Calculated properties

r2SCAN+U gives monoclinic Cu4ZnPt3O8 (C2/m) a maximum on-site magnetic moment of 0.67 Bohr magnetons, a saturation magnetisation μ_0M_s of 0.00 T and an energy gain of the FM state over the most stable alternative spin configuration of -10 meV per magnetic atom.
HSE06 predicts that LaBiO2Se (Cmcm) has an enthalpy of formation of -2.10 eV atom⁻¹.
r2SCAN gives tetragonal NaLuF4 (P4/nbm) a volumetric mass density of 5.97 g cm⁻³, an energy relative to competing phases of 17 meV per atom and an atomisation energy per atom of 5.42 eV atom⁻¹.
r2SCAN gives tetragonal Pd2AuZn (P4/mmm) a B0 of 161 GPa.
r2SCANh gives Ba3Nb5O14N (Cm) a mean atomic volume of 14.1 Å^3/atom.
self-consistent phonons (a learned potential corrected by r2SCAN+rVV10, on DFT's structure as the potential relaxed it when warm) predicts that monoclinic HgAl2Si3As4 (C2) (temperature: 300) has a minimum static SCPH frequency in the supercell at 300 K with a machine-learned potential corrected to r2SCAN of 36 1/cm, a static ω of the softest cell-doubling phonon (T = 300 K, SCPH, r²SCAN-corrected ML potential) of 40 1/cm, a static ω(Γ) of the lowest optical branch at T = 300 K (SCPH, ML potential corrected to r2SCAN) of 58 1/cm, a SCPH static frequency of the lowest Γ-point optical mode (if polar) at 300 K with an r2SCAN-corrected MLIP of 58 1/cm, an anharmonicity measure σ at 300 K from SCPH with an r2SCAN+rVV10-corrected potential of 0.19 and a SCPH volume V at T = 300 K with an interatomic potential corrected to the r2SCAN level of 22.75 Å^3/atom.
HSE06 gives orthorhombic ordered K0.5Na0.5AlBiSb3 (Pmn2_1) a calculated minimum direct energy gap of 0.66 eV.
r2SCAN predicts that the (110) facet of cubic K6Mg3As4S12 (I-43d) has an ionisation energy of 4.54 eV.
HSE06 predicts that monoclinic BaPbZrPoO6 (C2/c) has a calculated band-gap energy of 3.17 eV.
r2SCAN predicts that orthorhombic Cu5Te4 (Pmm2) has a mean atomic volume of 21.4 Å^3/atom.
Meep, on r2SCAN gives Ta3Si2N6 (P63/mmc) an ER of the wire-grid polarizer (WGP) at 248 nm of 36.1 dB and a wire-grid polarizer transmittance at 248 nm of 43 %.
r2SCAN+rVV10 predicts that Au3AsS3 (P-3m1) has a B0 of 18 GPa.
In experiments on AlSb (phase not stated), the ionisation energy is 5.22 eV (photothreshold). r2SCAN gives the (111) facet of cubic AlSb (Pm-3n) an ionisation energy of 5.24 eV.
an optimally tuned hybrid (PBE-based, with a spin-orbit correction) gives rhombohedral ZnIn3AsSe4 (R3m) a calculated difference between the minimum direct gap and the fundamental gap with the optimally tuned hybrid functional of 0.00 eV.
r2SCAN+U predicts that the (20-1) facet of monoclinic AlWO4 (C2/m) has a surface energy γ of 0.98 J m-2.
HSE06 predicts that rhombohedral K8Bi3Ta5O24 (R3) has a mean atomic volume of 16.0 Å^3/atom.
In the lab, CdTiO3 (Pna21) shows a volume of 11.03 Å³/atom (diffraction). r2SCAN predicts that orthorhombic CdTiO3 (Pnma) has a mean atomic volume of 11.0 Å^3/atom.
r2SCANh gives K7NaNb8O16F16 (Pm) a mean atomic volume of 15.2 Å^3/atom.
r2SCAN gives monoclinic KNaLiAs (P2_1/m) a B0 of 13 GPa.
r2SCAN gives hexagonal HgPb (P6_3/mmc) a mean atomic volume of 28.2 Å^3/atom.
In the lab, Co0.75Mn0.25 (alloy, Fm-3m) shows a saturation moment per atom of 0.5 μB (magnetisation). r2SCAN predicts that tetragonal MnCo3 (I4/mmm) has a net magnetic moment μ of 2.27 μB/atom.
Measurements on VO2 (P21/c) find a thermal conductivity of 3.5 W/(m K) (polycrystal, 99% dense, 295 K, laser flash). Boltzmann equation in PET-OMat, on a structure that the potential relaxed and DFT didn't gives orthorhombic VO2 (Pnma) (temperature: 300) a ratio of coherences' conductivity κC to total lattice thermal conductivity at 300 K (Boltzmann equation, machine-learned force field) of 3.95 %, a four-phonon scattering fraction for heat-carrying phonons at 300 K (BTE, MLIP) of 5.6 %, a phonon mean free path at 50% cumulative lattice thermal conductivity at 300 K (BTE, machine-learning potential) of 37.0 nm, a 300 K lattice thermal conductivity (LTC) along a from the Peierls–Boltzmann equation using a machine-learned potential of 7.95 W/m-K, a κph,b (300 K, MLIP + BTE) of 9.30 W/m-K and a lattice thermal conductivity κL in the c direction at 300 K from the phonon BTE with a machine learning interatomic potential of 15.74 W/m-K.
r2SCAN gives tetragonal LiCa2Ga2N2F (I4/mmm) a net magnetic moment μ of 0.00 μB/atom.
r2SCAN+rVV10 gives HgZnGeS4 (I-4) a calculated band-gap energy of 1.78 eV.